alpha-ThSiO4
functional: PBEsol, at 300 K with vibrations
atomic volume at 300 K with phonon contributions (PBEsol): 13.42 A^3/atom
experiment: volume 13.39 Å³/atom (diffraction)

tetragonal BaCu6P2 (barium copper phosphide) (space group P4/mmm)
functional: PBEsol, at 300 K with vibrations
atomic volume at 300 K with phonon contributions (PBEsol): 15.76 A^3/atom

cubic LiAg7 intermetallic (space group Fm-3m)
functional: PBEsol, at 300 K with vibrations
atomic volume at 300 K with phonon contributions (PBEsol): 16.67 A^3/atom

tetragonal PrInSn2 intermetallic (space group P4/mmm)
functional: PBEsol, at 300 K with vibrations
atomic volume at 300 K with phonon contributions (PBEsol): 26.32 A^3/atom

orthorhombic Nd2ThN3 (neodymium thorium nitride) (space group Immm)
functional: PBEsol, at 300 K with vibrations
atomic volume at 300 K with phonon contributions (PBEsol): 16.89 A^3/atom

zinc-blende AlP (space group F-43m)
functional: PBEsol, at 300 K with vibrations
atomic volume at 300 K with phonon contributions (PBEsol): 20.59 A^3/atom

orthorhombic Yb2Ag7 intermetallic (space group Cmcm)
functional: PBEsol, at 300 K with vibrations
atomic volume at 300 K with phonon contributions (PBEsol): 19.75 A^3/atom

trigonal Zr3Nb6Ge2C7 (space group P-3m1)
functional: PBEsol, at 300 K with vibrations
atomic volume at 300 K with phonon contributions (PBEsol): 12.99 A^3/atom

orthorhombic SrNi2P4 (strontium nickel phosphide) (space group Fddd)
functional: PBEsol, at 300 K with vibrations
atomic volume at 300 K with phonon contributions (PBEsol): 16.59 A^3/atom

antiperovskite Ni3InN
functional: PBEsol, at 300 K with vibrations
atomic volume at 300 K with phonon contributions (PBEsol): 11.29 A^3/atom

antiperovskite Ho3InN
functional: PBEsol, at 300 K with vibrations
atomic volume at 300 K with phonon contributions (PBEsol): 21.23 A^3/atom
experiment: volume 21.59 Å³/atom (diffraction)

trigonal Na2BaHgSb2 (sodium barium mercury antimonide) (space group P3m1)
functional: PBEsol, at 300 K with vibrations
atomic volume at 300 K with phonon contributions (PBEsol): 29.55 A^3/atom

tetragonal Li2TmTl5 intermetallic (space group P4/mmm)
functional: PBEsol, at 300 K with vibrations
atomic volume at 300 K with phonon contributions (PBEsol): 23.38 A^3/atom

Th3P4-type Th3As4
functional: PBEsol, at 300 K with vibrations
atomic volume at 300 K with phonon contributions (PBEsol): 24.41 A^3/atom

rhombohedral PrNdSb2 (praseodymium neodymium antimonide) (space group R-3m)
functional: PBEsol, at 300 K with vibrations
atomic volume at 300 K with phonon contributions (PBEsol): 31.92 A^3/atom

Sc3AlN (space group Pm-3m)
functional: PBEsol, at 300 K with vibrations
atomic volume at 300 K with phonon contributions (PBEsol): 16.87 A^3/atom